Calculated properties

compound  symmetry  case  experiment  method  remark  result
Ga2 Ge1 Te1  I-42d  +3% biaxial strain in the (001) plane, other dimensions held  -  PET-OMat-S (machine-learned potential)  -  strain energy per atom 13.80 meV/atom; ⟨σ_∥⟩ (tension positive) 2.490 GPa
Mo1 O8 V2  Cmm2  -1.5% uniaxial strain along [010]  unstrained Mo1 O8 V2 (Cmm2): volume = 13.18 Å³/atom (diffraction)  r2SCAN meta-GGA  -  mean atomic volume 13 A^3/atom
B1 Ca1 N3 Sr2  P4/mmm  -  -  DFT (PBEsol)  -  lowest zone-center optical phonon frequency (negative if imaginary) 18.56 cm⁻¹
Ir1 Rh1  P4/mmm  -  -  HISS  -  calculated energy gap 0.0 eV
zinc-blende ZnSe  F-43m  -  volume = 22.55 Å³/atom (diffraction)  r2SCAN+D3(BJ)-ATM  -  mean atomic volume 22 A^3/atom
Hf1 O4 Si1  I4_1/amd  +2% biaxial strain in the (100) plane  unstrained Hf1 O4 Si1 (amorphous): band gap = 6.0 eV  OFR2  -  calculated energy gap 5.3 eV
Mg1 Pt2 Ta1  P4/mmm  -  -  vdW-DF-C09  -  density of electronic states g(E) within roughly 0.2 eV on either side of the Fermi level 0.380 states/eV per atom; mean Fermi velocity ⟨v_F⟩ 6.329 10⁵ m/s
ordered In0.25Al0.75Sb  P-43m  at 3 GPa  -  r2SCAN meta-GGA  -  mean atomic volume 29 A^3/atom
Cu1 Ni2 Sb1  Fm-3m  -  -  SCAN  -  density of electronic states g(E) within roughly 0.2 eV on either side of the Fermi level 0.467 states/eV per atom; mean Fermi velocity ⟨v_F⟩ 6.762 10⁵ m/s
Cd3 Hg1 S3 Se1  P3m1  -  -  DFT (PBEsol)  -  calculated direct gap E_g,dir 0.309 eV
ordered Si1.5Ge0.5C  Cm  -  -  DFT (PBEsol)  -  mean atomic volume 14 A^3/atom
Ag1 Ba2 Zn3  R-3m  -  -  r2SCAN meta-GGA  -  calculated density 6.324 g/cc; mean nearest-neighbour distance 3.122 angstrom; cell length a 5.852 angstrom; unit-cell edge length c 15.37 angstrom; average Zn-site bond length (6 nearest neighbors) 2.974 angstrom
Cu1 Ge1 Lu1  P6_3mc  -  -  r2SCAN+SOC  -  density of electronic states g(E) within roughly 0.2 eV on either side of the Fermi level 0.118 states/eV per atom
As1 Ga2 In1 Sb2  P3m1  -  -  WC  -  density of electronic states g(E) within roughly 0.2 eV on either side of the Fermi level 0.084 states/eV per atom
Cu2 Ni1 Rh1  Fm-3m  -  -  r2SCAN meta-GGA  -  density of electronic states g(E) within roughly 0.2 eV on either side of the Fermi level 1.180 states/eV per atom; mean Fermi velocity ⟨v_F⟩ 2.149 10⁵ m/s; spin polarization around the Fermi energy -74.44 %; largest on-site spin moment 0.718 μ_B; unscreened plasma energy averaged over polarisation directions 4.986 eV; orientationally averaged ρλ figure of merit 8.199 10⁻¹⁶ Ω m²
AgAlS2  P3m1  +1.5% biaxial strain in the (0001) plane  AgAlS2 (I-42d): band gap = 3.19 eV (the energy of the direct band-edge exciton, at 300 K, by thermoreflectance spectroscopy, on a single crystal)  HISS  -  calculated direct gap E_g,dir 3.603 eV
Rh3 Sc2 Ti1  P4/mmm  -  -  DFT (PBEsol)  -  lowest zone-center optical phonon frequency (negative if imaginary) 88.98 cm⁻¹; 300 K lattice-scattering resistivity in the basal plane 29.48 μΩ·cm; c-axis electron-phonon resistivity at room temperature 18.69 μΩ·cm; λ_e-ph 0.514; electron mean free path at room temperature 5.685 nm
Te1 Zn1  F-43m  +1.2% uniaxial strain along [110]  unstrained Te1 Zn1 (F-43m): band gap = 2.26 eV  HSE06 hybrid DFT  -  calculated energy gap 2.2 eV
Cs1 F6 Fr1 Pb2  Fm-3m  -0.8% biaxial strain in the (111) plane  -  PET-MAD-S 1.6 (machine-learned potential)  without LO-TO splitting  ω_max(Γ) 457 cm⁻¹
C1 Ca1 N1 Zn1  P4/nmm  -  -  r2SCAN meta-GGA  -  mean atomic volume 12 A^3/atom
Hf1 Ni1 S4 Zr1  Cm  +1% biaxial strain in the (001) plane  -  r2SCAN meta-GGA  -  lowest zone-center optical phonon frequency (negative if imaginary) 94.48 cm⁻¹
Ge5C  P3m1  -  -  r2SCAN meta-GGA  -  lowest zone-center optical phonon frequency (negative if imaginary) 62.30 cm⁻¹
chalcopyrite ZnSiN2  -  -  -  DFT (PBEsol)  without LO-TO splitting  ω_max(Γ) 884 cm⁻¹
LaRu2GeP  I4mm  -1% biaxial strain in the (001) plane  -  mBEEF  -  density of electronic states g(E) within roughly 0.2 eV on either side of the Fermi level 0.430 states/eV per atom; strain energy per atom 3.701 meV/atom; ⟨σ_∥⟩ (tension positive) -3.244 GPa
Au1 Cl2 H1 K4  P2/m  -  -  r2SCAN meta-GGA  doubtful  hole eff. mass (directional harmonic avg.) 3.117 m₀
Ga1 In1 S2 Te2 Zn1  P1  -  -  DFT (PBEsol)  doubtful  average ε_∞ 8.892; n_avg (long-wavelength limit, mean over directions) 2.982
B1 Ca1 Pd3  P4mm  -  -  DFT (PBEsol)  -  incompressibility 141 GPa
LiTaF6  Fm-3m  on the lattice of LiVF6  -  DFT (PBEsol)  without LO-TO splitting  ω_max(Γ) 742 cm⁻¹
As2 Cs1 Cu3 K2  R-3m  at 2 GPa  -  r2SCAN+SOC  -  mean atomic volume 24 A^3/atom
Ga1 N3 Sc2  Immm  -1.2% biaxial strain in the (001) plane  -  CHGNet 0.3.0 (machine-learned potential)  -  strain energy per atom 2.626 meV/atom; ⟨σ_∥⟩ (tension positive) -3.277 GPa
La2 Si1 Zn1  Fm-3m  -  -  DFT (PBEsol)  -  intrinsic resistivity at 300 K 46 μΩ·cm
beta-CoGa  -  +2% uniaxial strain along [001], other dimensions held  -  DFT-LDA  -  strain energy per atom 3.462 meV/atom; σ (uniaxial, tension positive) 4.649 GPa